Simulation summary

According to GGA-PBEsol, alpha-Sn (Fd-3m) (under biaxial strain of +1.2% in the (111) plane) has an electronic DOS in a window of about ±0.2 eV centered on the Fermi energy of 0.083 states/eV per atom, a strain-induced change in total energy of 2.302 meV per atom and an avg. in-plane stress (+ = tension) of 0.893 GPa.
According to GGA-PBEsol, cubic BaSr (Pm-3m) has a ρ of 3.396 g/cm3, an average nearest-neighbor distance of 4.149 Å, an average distance d_avg from Ba to the 8 nearest atoms of 4.149 Å and an average distance d_avg from Sr to the 8 nearest atoms of 4.149 Å.
At the DFT-LDA level, delta-TiCu (P4/mmm) shows an electronic DOS in a window of about ±0.2 eV centered on the Fermi energy of 1.208 states/eV per atom and a mean carrier speed at the Fermi energy of 3.909 10⁵ m/s.
Experiment gives unstrained AlSb (F-43m) a shear modulus of 31.9 GPa. Experiment gives unstrained AlSb (zincblende, F-43m) a Young's modulus of 79.4 GPa (isotropic polycrystal average) and a Poisson's ratio of 0.33. At the GGA-PBEsol level, AlSb (under uniaxial strain of +3% in the [001] direction) shows a shear modulus (VRH average) of 28.86 GPa, a Young's modulus E in the Hill approximation of 72.86 GPa, a strain-induced change in total energy of 4.620 meV per atom, a uniaxial normal stress (compression negative) of 1.722 GPa and a Poisson's ratio (Voigt–Reuss–Hill average) of 0.262.
At the GGA-PBEsol level, trigonal YScAlN3 (P3m1) (under biaxial strain of -1% in the (0001) plane) shows a bulk modulus K of 216 GPa.
In the lab, CdTe (F-43m) at ambient pressure shows an electron mass of 0.11 m_e (298 K). At the r²SCAN level, zinc-blende CdTe (F-43m) (at 4 GPa) shows a conduction-band effective mass of 0.10 m0.
When Au (Fm-3m) at ambient pressure is measured, the bulk modulus is 171 GPa (isothermal). At the PET-OMAD-S (machine-learned potential) level, Au (Fm-3m) (at 3 GPa) shows a bulk modulus K of 177 GPa.
When TiAu2In (Fm-3m) is measured, a = 6.527 Å (Cu2AlMn type, powder, major phase of a two-phase alloy, X-ray diffraction). According to GGA-PBEsol, TiAu2In (Fm-3m) has a ρ of 13.10 g/cm3, an average nearest-neighbor distance of 2.841 Å, a cell length a of 6.560 Å and an average distance from the Au site to its 8 nearest neighbors of 2.841 Å.
Measurements on ZnTe (F-43m) find a hole mass of 0.6 m_e (300 K). At the MS2 level, ZnTe shows a harmonic average of the effective mass of holes over crystal directions of 0.212 m0.
According to GGA-PBEsol, B6P (R-3m) (+2.4% biaxial strain in the (0001) plane) has an out-of-plane strain ε⊥ for the (0001) orientation of -0.874 %.
According to GGA-PBE, zinc-blende AlP (F-43m) has a harmonic average of the effective mass of holes over crystal directions of 0.353 m0.
At the r²SCAN level, CoAl5 (P2/m) shows a calculated VBM–CBM gap of 0.00 eV.
According to GGA-PBEsol, trigonal BaSr2Hg3 (P-3m1) has a ΔEf of -0.58 eV atom⁻¹.
At the GGA-PBEsol level, Cu2MoRu (P4/mmm) (on the lattice of Ti2MoRu) shows an average nearest-neighbor distance of 2.650 Å and an average distance from the Cu site to its 14 nearest neighbors of 2.851 Å.
According to DFT-LDA, trigonal InBP2 (P3m1) has an electronic DOS in a window of about ±0.2 eV centered on the Fermi energy of 0.137 states/eV per atom.
According to GGA-PBE, cubic RuIr3 (Pm-3m) has a calculated VBM–CBM gap of 0.00 eV.
At the PBEsol on HSE06 bands + SOC level, wurtzite BeO (P63mc) (at 20 GPa) shows an orientation-averaged electron mobility at 300 K of 323.3 cm² V⁻¹ s⁻¹, a μe in the basal plane at 300 K of 338.6 cm² V⁻¹ s⁻¹ and a μe along c at 300 K of 292.6 cm² V⁻¹ s⁻¹.
Experiment gives GeO2 (P42/mnm) a volume of 9.22 Å³/atom (diffraction). According to optB86b-vdW, rutile GeO2 (P4_2/mnm) has a cell volume per atom of 9.5 Å³/atom.
At the GGA-PBEsol level, Ti2IrAl (P4/mmm) (remark: doubtful: the cell is unstable against strain in DFT) shows an elastic stiffness constant C11 of 132.8 GPa, an elastic stiffness constant C12 of 225.6 GPa, an elastic stiffness constant C13 of 137.7 GPa, an elastic stiffness constant C33 of 225.7 GPa and an elastic stiffness constant C44 of 76.22 GPa.
At the GGA-PBE level, monoclinic Cd2TeS (Cm) shows a conduction-band effective mass of 0.07 m0.
According to GGA-PBE, cubic B4PN3 (P-43m) has a conduction-band effective mass of 0.36 m0.
According to GGA-PBEsol, rock-salt BaTe (under uniaxial strain of +1.5% in the [110] direction) has a harmonic average of the effective mass of holes over crystal directions of 0.365 m0, a shear modulus (VRH average) of 17.68 GPa, a Young's modulus E in the Hill approximation of 44.66 GPa, a strain-induced change in total energy of 0.978 meV per atom and a uniaxial normal stress (compression negative) of 0.524 GPa.
According to WC, L12 Pd3Ti (Pm-3m) has a mean carrier speed at the Fermi energy of 2.531 10⁵ m/s.
At the r²SCAN level, hcp Zn shows an in-plane ρλ product of 10.63 10⁻¹⁶ Ω m² and a ρ × λ parallel to the c axis of 7.765 10⁻¹⁶ Ω m².